{"compound": "Mg3ZnO4", "space_group": "Pm-3m", "system": "pressure: 10 GPa", "method": "DFT-PBEsol", "static εr": 10.7}
{"compound": "Sr2IrNiO6", "space_group": "I4/m", "method": "DFT-PBE", "remark": "doubtful", "average DOS within approximately ±0.2 eV of the Fermi level [states/eV per atom]": 0.246, "degree of spin polarisation around EF [%]": 8.18}
{"compound": "Cu3Au-type PdCu3", "method": "LAK", "E_form [eV atom⁻¹]": -0.10}
{"compound": "Sc2GaAlO6", "space_group": "P-6m2", "system": "[0001] axis strained uniaxially by -1.6%", "method": "DFT-PBEsol", "lattice constant a [Å]": 3.271, "lattice parameter c [Å]": 11.42, "ρ [g/cm³]": 4.434, "mean NN distance [Å]": 1.930, "minimum distance from Ga to its nearest neighbors [Å]": 1.889, "longest Ga–X distance (X = first-shell neighbor) [Å]": 1.942}
{"compound": "NaCl-type CsH", "method": "DFT (LDA)", "average volume per atom [A^3/atom]": 28.3, "experiment": "volume 32.40 Å³/atom (diffraction)"}
{"compound": "La3Rh2", "space_group": "R-3", "method": "DFT-PBEsol", "average DOS within approximately ±0.4 eV of the Fermi level [states/eV per atom]": 0.804}
{"compound": "PdGeO2", "space_group": "R-3m", "system": "+2.4% biaxial strain in the (0001) plane", "method": "DFT-PBEsol", "average volume per atom [A^3/atom]": 12.4}
{"compound": "Ge3Si3N8", "space_group": "P31c", "system": "+3% (0001) biaxial strain", "method": "GLLB-SC", "remark": "doubtful", "harmonic average of the effective mass of holes over crystal directions [m₀]": 1.327}
{"compound": "Al8BC5", "space_group": "R-3m", "method": "vdW-DF-C09", "computed E_gap [eV]": 0.00}
{"compound": "TaCrCN", "space_group": "P3m1", "method": "DFT-PBEsol", "average DOS within approximately ±0.2 eV of the Fermi level [states/eV per atom]": 0.476, "avg. Fermi velocity vF [10⁵ m/s]": 2.819}
{"compound": "SrMn2O4", "space_group": "C2/c", "method": "WC", "effective mass of electrons [m₀]": 1.46}
{"compound": "SnSi5Ge6", "space_group": "C2", "method": "DFT-PBEsol", "remark": "without LO-TO splitting", "highest Γ-point phonon frequency [cm-1]": 401}
{"compound": "hexagonal CdS", "system": "[11-20]–[0001] shear strain: +2.25%", "method": "DFT-PBE", "effective mass of electrons [m₀]": 0.12, "experiment": "unstrained CdS (P63mc): electron mass 0.2 m_e (0 K)"}
{"compound": "Ag3Zn", "space_group": "Pm-3m", "method": "DFT-PBE", "lowest zone-center optical phonon frequency (negative if imaginary) [cm-1]": 93.99}
{"compound": "C2Ge5Si5", "space_group": "P3m1", "method": "GFN1-xTB (tight binding)", "bulk modulus B0 [GPa]": 91}
{"compound": "ReIrCu2N6", "space_group": "R-3", "method": "DFT (LDA)", "average DOS within approximately ±0.2 eV of the Fermi level [states/eV per atom]": 0.601}
{"compound": "Sn2C", "space_group": "P3m1", "method": "DFT (LDA)", "average volume per atom [A^3/atom]": 19.5}
{"compound": "HfZrO3Te", "space_group": "Pmm2", "method": "GW (G0W0 from PBE)", "computed minimum direct band gap [eV]": 1.979}
{"compound": "Sn2SiS4", "space_group": "P21/c", "system": "+3% uniaxial strain along [010]", "method": "DFT (LDA)", "harmonic average of the effective mass of holes over crystal directions [m₀]": 1.610}
{"compound": "TiNiZn2", "space_group": "P4/mmm", "method": "DFT-PBEsol", "average volume per atom [A^3/atom]": 13.2}
{"compound": "IrPtNi2Si4", "space_group": "Pm", "method": "TPSS", "average DOS within approximately ±0.2 eV of the Fermi level [states/eV per atom]": 0.274}
{"compound": "HfSTe", "system": "isolated sheet, biaxial strain ε∥ = +0.5%", "method": "MACE-MPA-0 (machine-learned potential)", "ΔE vs. the undeformed cell [meV/atom]": 0.401, "average in-plane stress (tensile positive) [N/m]": 0.301}
{"compound": "WMoSe2Te2", "space_group": "P-6m2", "system": "-0.75% (0001) biaxial strain", "method": "B3PW91", "computed E_gap [eV]": 1.25}
{"compound": "Cd5ZnP2BiAs", "space_group": "Amm2", "system": "+3% (001) biaxial strain", "method": "DFT-PBEsol", "lattice constant a [Å]": 6.913, "cell length b [Å]": 8.855, "lattice parameter c [Å]": 8.360, "ρ [g/cm³]": 6.317, "mean NN distance [Å]": 2.520, "minimum distance from Cd to its nearest neighbors [Å]": 2.540}
{"compound": "Hf2ZrSSe5", "space_group": "P3m1", "method": "PBE+D3(BJ)", "lowest zone-center optical phonon frequency (negative if imaginary) [cm-1]": 20.29}
{"compound": "WGeSi", "space_group": "Cmmm", "system": "+1.2% (001) biaxial strain", "method": "SevenNet-l3i5 (machine-learned potential)", "average volume per atom [A^3/atom]": 14.8}
{"compound": "CaCu2Ge2", "space_group": "I4/mmm", "system": "lattice parameters set to CaCu2Si2 values", "method": "DFT-PBE", "average DOS within approximately ±0.2 eV of the Fermi level [states/eV per atom]": 0.293}
{"compound": "BaCdAsF", "space_group": "P4/nmm", "system": "[001] axis strained uniaxially by +2%", "method": "PBE0@PBE", "computed E_gap [eV]": 2.45}
{"compound": "GaSe", "system": "isolated sheet", "method": "PBE+D3(BJ)", "remark": "without LO-TO splitting", "highest Γ-point phonon frequency [cm-1]": 310}
{"compound": "ZnCu2P2", "space_group": "I4/mmm", "method": "MACE-MPA-0 (machine-learned potential)", "lowest zone-center optical phonon frequency (negative if imaginary) [cm-1]": -107.4}
{"compound": "HfGeO4", "space_group": "Cmmm", "method": "DFT-PBE", "average volume per atom [A^3/atom]": 11.3, "experiment": "HfGeO4 (I41/a): volume 10.34 Å³/atom (diffraction)"}
{"compound": "TaSbO5", "space_group": "Pmma", "system": "pressure: 8 GPa", "method": "PET-OMat-S (machine-learned potential)", "average volume per atom [A^3/atom]": 13.6}